DFT results

Compound, Symmetry, Case, lab value, Functional, Remark, Result
rhombohedral VTiSiN, No. 160, pressure: 1.5 GPa, -, DFT (PBEsol), -, density of electronic states g(E) within roughly 0.2 eV on either side of the Fermi level 0.897 states/eV per atom; average Fermi velocity 3.192 10⁵ m/s
Ge5HfN8, I-4, -, -, DFT (PBEsol), -, effective mass of electrons 0.20 mₑ
Bi2BrICl4, -, "2D sheet, in-plane εxx = εyy = +1.5%", -, HSE06@PBE, doubtful, VBM depth below vacuum 7.9 eV
RuCo2Ni2Si10, I4mm, at 12 GPa, -, MACE-MPA-0 (machine-learned potential), -, V/N 13 Å3/atom
w-boron nitride, No. 186, -, BN (F-43m): volume 5.91 Å³/atom (diffraction), SCAN, -, V/N 6 Å3/atom
rhombohedral ReSTe, No. 160, -, -, PBE+D3(BJ), -, heat of formation -0.1 eV per atom
monoclinic TaPtS2Se2, No. 12, -, -, r2SCAN+rVV10, -, heat of formation -0.6 eV per atom
Ta2SiGe, Pmmm, -, -, DFT (r2SCAN), -, V/N 16 Å3/atom
tetragonal tungsten(VI) oxide (WO3), No. 113, biaxially strained by +1.5% in the (001) plane, unstrained WO3 (P21/c): volume 13.22 Å³/atom (diffraction), PET-OMAD-S (machine-learned potential), -, V/N 14 Å3/atom
Cs2Sn2Cl3Br3, P-4m2, -, -, MACE-MPA-0 (machine-learned potential), -, heat of formation -1.5 eV per atom
cubic sodium hexafluoroantimonate (NaSbF6), No. 225, -, -, DFT (PBEsol), -, total (electronic + ionic) dielectric constant 4
trigonal YAlN2, No. 156, -, -, DFT (r2SCAN), -, V/N 14 Å3/atom
SiGeO4, Cmmm, -, -, DFT (PBE), -, softest optical mode frequency at q = 0 (negative if unstable) 184.9 cm⁻¹
SnSi3O8, C2/m, -, -, PBEsol+D3(BJ), -, calculated bandgap energy 3.3 eV
monoclinic GeSi2N4, No. 11, "biaxially strained by +2% in the (001) plane, cell otherwise fixed", -, DFT (LDA), doubtful, effective mass of electrons 0.44 mₑ
cubic perovskite PZO, -, -, -, hybrid DFT (HSE06), -, calculated minimum direct energy gap 3.486 eV
4H-gallium selenide, -, +0.5% uniaxial strain parallel to [11-20], -, MACE-MPA-0+D3(BJ) (machine-learned potential), -, strain energy Es 0.154 meV atom⁻¹; longitudinal stress in uniaxial tension (+) or compression (−) 0.393 GPa
rhombohedral BiAlO3, -, optimized under 2.5 GPa with P1 as input, "BiAlO3 (perovskite, R3c) at ambient pressure: density 8.201 g/cm³ (from unit-cell volume)", DFT (PBE), -, crystal density 8.418 g/cc; mean nearest-neighbour (NN) spacing 1.983 Å; smallest separation between any bismuth atom and another atom 2.353 Å
tetragonal ordered W0.5Mo0.5Si2, No. 123, -, -, optB86b-vdW, -, V/N 14 Å3/atom
tetragonal CuBiOTe, No. 129, biaxially strained by +2% in the (100) plane, -, DFT (PBEsol), doubtful, density of electronic states g(E) within roughly 0.2 eV on either side of the Fermi level 0.114 states/eV per atom
monoclinic LuInO3, No. 12, -, -, r2SCAN+rVV10, doubtful: it includes the strain energy of another functional's geometry, heat of formation -2.9 eV per atom
CrAlO2Cl2, Pmm2, -, -, SCAN, -, largest atomic spin magnetic moment 2.727 Bohr magnetons
CuIn5Se8, F-43m, -, -, DFT (r2SCAN), -, V/N 26 Å3/atom
tetragonal germanium carbide (GeC), No. 119, -, -, DFT (r2SCAN), doubtful, density of electronic states g(E) within roughly 0.2 eV on either side of the Fermi level 0.085 states/eV per atom